Calculated properties

ordered Ge0.75Si0.25O2 [Pmmm] by HSE06@PBE -> calculated bandgap energy 3.70 eV
Cd3ZnSe2S2 [Pmm2] by HSE06@PBE -> calculated bandgap energy 1.62 eV
ZrSiTe [P4/nmm], (100) surface, 3.7 Å film by HSE06 hybrid DFT -> calculated bandgap energy 0.00 eV
AuGaTe2(11-20) [P3m1], 6.6 Å film by optB88-vdW -> calculated bandgap energy 0.41 eV
HfSnS4 [C2/m] by PW91 -> calculated bandgap energy 0.00 eV
Cd2ZnS2Se [Imm2] by HSE06@PBE -> calculated bandgap energy 2.08 eV
HfVNiSi2(1 0 0) [I-4m2], 7.5 Å film by DFT (PBEsol) -> calculated bandgap energy 0.00 eV
rock-salt GaN [Fm-3m] by HSE06 hybrid DFT -> calculated bandgap energy 1.89 eV; vs expt.: GaN (hexagonal): band gap = 3.4 eV (298 K, direct, approximate)
ordered Cd0.75Zn0.25O(0 1 0) [C2/m], 4.9 Å film by r2SCAN meta-GGA -> calculated bandgap energy 0.00 eV; vs expt.: bulk Cd0.75Zn0.25O (alloy, Fm-3m): optical gap = 2.8 eV
TiPtSiGe(1 0 0) [Pmn2_1], 3.6 Å film by DFT (PBEsol) (remark: doubtful: the gap is so narrow that the bands may be crossed or inverted) -> calculated bandgap energy 0.02 eV
AgCoAlO3 [Imm2] by r2SCAN meta-GGA (remark: not the ground state; doubtful: so small a gap may close between the k-points) -> calculated bandgap energy 0.03 eV
cuprite (Cu2O), (1 1 1) surface plane, 9.8 Å film by DFT (PBEsol) -> calculated bandgap energy 0.58 eV; vs expt.: bulk Cu2O (cuprite, Pn-3m): band gap = 2.1 eV
2H-GaSb(11-20), 10.7 Å film by r2SCAN meta-GGA -> calculated bandgap energy 1.11 eV; vs expt.: GaSb (P63mc): band gap = 0.84 eV (nanostructure, monochromated valence EELS onset)
SnPtS4 [C2/m], 2D form, 2 layers by HSE06@PBE -> calculated bandgap energy 2.13 eV
Ga4NAs3 [I-42m] by r2SCAN meta-GGA -> calculated bandgap energy 0.28 eV
MoPt2, (001)-oriented slab, about 12 Å thick by DFT (PBEsol) -> calculated bandgap energy 0.00 eV